| compound | space group | system | theory | volume [Å3/atom] | measured |
|---|---|---|---|---|---|
| Ga₄NP₂Bi | Pmm2 | - | HSE06 | 20.2 | - |
| tantalum zirconium carbide (TaZrC₂) | R3m | - | PBEsol | 12.0 | - |
| Ge₃S₅Se | Cm | under biaxial strain of +2% in the (001) plane | SCAN+rVV10 | 21.0 | - |
| NaSrAs | F-43m | - | PBEsol+D3(BJ) | 29.0 | NaSrAs (P-62m): volume 27.04 Å³/atom (diffraction) |
| gold indium tin antimonide (AuIn₂Sn₂Sb) | R-3m | - | PBEsol | 25.0 | - |
| cubic double perovskite NbAlSr₂O₆ | - | - | PET-OMAD-S (machine-learned potential) | 11.7 | - |
| Sn₃ZrSSe₇ | P3m1 | - | HSE06+D3(BJ) | 24.0 | - |
| Mg3MoAs4 | Pmn21 | - | HSE06 | 26.1 | - |
| barium scandium oxide (Ba₃Sc₄O₉) | R-3m | - | HSE06 | 14.3 | - |
| cadmium silver rhodium hydride (CdAgRhH₆) | F-43m | - | r2SCAN | 9.0 | - |
| La₂Cu₂Sb₂N | I4/mmm | - | PBEsol | 21.6 | - |
| ordered ZnS₀.₇₅Te₀.₂₅ | R3m | uniaxial [0001] strain of -3% | r2SCAN | 21.3 | - |
| Mg3Au3Ge | R-3m | - | PBEsol | 19.1 | - |
| Li₄Cs₂Br₅Cl | I-42m | under 1.5 GPa pressure | HSE06 | 27.5 | - |
| ordered PbSe₀.₅Te₀.₅ | R-3m | - | HISS+SOC | 31.4 | - |
| LiH₂I | P2₁/m | - | r2SCAN+D3(BJ) | 19.3 | - |